Computed values

## tetragonal Rb2LaNb2O7Cl (#123)
r²SCAN results
atomic volume: 17.5 Å³ per atom
observed: volume 17.33 Å³/atom (diffraction)

## Suzuki-type Na6MnCl8
r2SCAN+U results
atomic volume: 23.2 Å³ per atom
observed: volume 23.59 Å³/atom (diffraction)

## monoclinic LaBi5O9 (#8)
r2SCAN+rVV10 results
atomic volume: 16.5 Å³ per atom

## tetragonal MoPd4 (#87)
r²SCAN results
atomic volume: 14.8 Å³ per atom

## monoclinic Pb2(SO4)F2 (#15)
r²SCAN results
atomic volume: 14.5 Å³ per atom
observed: volume 14.53 Å³/atom (diffraction)

## monoclinic Ru2O2F3 (#15)
r²SCAN results
atomic volume: 11.1 Å³ per atom

## monoclinic AsP5 (#8)
r2SCAN+rVV10 results
atomic volume: 20.7 Å³ per atom

## cubic InCr4S8 (#216)
r²SCAN results
atomic volume: 19.6 Å³ per atom

## phenacite-type Zn2GeO4
r²SCAN results
atomic volume: 13.3 Å³ per atom
observed: volume 13.41 Å³/atom (diffraction)

## Ag3Mg2SbO6 (P3112)
r²SCAN results
atomic volume: 12.9 Å³ per atom

## monoclinic Ag2Mo3Te3O16 (#5)
r²SCAN results
atomic volume: 14.3 Å³ per atom
observed: volume 14.22 Å³/atom (293 K, diffraction)

## BaMgSiO4 (P63)
r²SCAN results
atomic volume: 15.0 Å³ per atom

## tetragonal Cs7Cd3Br13 (#140)
r2SCAN+rVV10 results
atomic volume: 38.4 Å³ per atom

## triclinic C14H8Ag2N8 (#2)
r2SCAN+rVV10 results
atomic volume: 10.8 Å³ per atom
observed: volume 11.72 Å³/atom (293 K, diffraction)

## tetragonal ordered ScSe0.8S0.2 (#87)
r²SCAN results
atomic volume: 19.9 Å³ per atom

## TeSe2 (R-3m)
r2SCAN+rVV10 results
atomic volume: 27.7 Å³ per atom